Computed values

## MoGeSi (space group Fdd2)
HSE06 results
volume: 14.1 Å3/atom

## Sn2Nb2O7 (space group No. 12)
PBEsol results
volume: 13.9 Å3/atom

## zinc-blende magnesium selenide (space group No. 216), (111)-plane biaxial strain: -1.2%
PBEsol+D3(BJ) results
volume: 25.0 Å3/atom

## GaAl3BAs5 (space group No. 160)
PET-MAD-S 1.6 (machine-learned potential) results
volume: 21.1 Å3/atom

## stannite-type copper cadmium tin selenide
r2SCAN results
volume: 24.5 Å3/atom
observed: volume = 24.26 Å³/atom (diffraction)

## CuCd (space group Pnma)
PBEsol results
volume: 15.4 Å3/atom

## Zr3Sc3Ru2Pd4 (space group No. 139)
PBEsol results
volume: 17.3 Å3/atom

## Rb3ScAl2Sb3H3 (space group No. 146)
r2SCAN0 results
volume: 28.1 Å3/atom

## HfZrRh2As2 (space group P-4m2)
PET-OMat-S (machine-learned potential) results
volume: 18.8 Å3/atom

## LiAlS2 (lithium aluminum disulfide) (space group No. 166)
r2SCAN+D4 results
volume: 19.3 Å3/atom

## w-boron nitride (space group No. 186), uniaxial strain ε = -1.5% along [11-20]
rSCAN results
volume: 5.8 Å3/atom
observed: unstrained BN (F-43m): volume = 5.91 Å³/atom (diffraction)

## CaZrCl6 (space group Fm-3m)
r2SCAN results
volume: 35.1 Å3/atom

## RuCuBi2O6 (space group No. 146), at 4 GPa
HSE06 results
remark: not the ground state; doubtful
volume: 12.7 Å3/atom

## V7W (space group No. 139)
r2SCAN results
volume: 13.6 Å3/atom

## ordered Cd0.25Mg0.75S0.75Se0.25 (space group No. 160)
r2SCAN results
volume: 24.2 Å3/atom

## A15 V3Sn (space group Pm-3n), +0.5% biaxial strain in the (001) plane
PBEsol results
volume: 14.7 Å3/atom
observed: unstrained V3Sn (Pm-3n): volume = 15.44 Å³/atom (diffraction)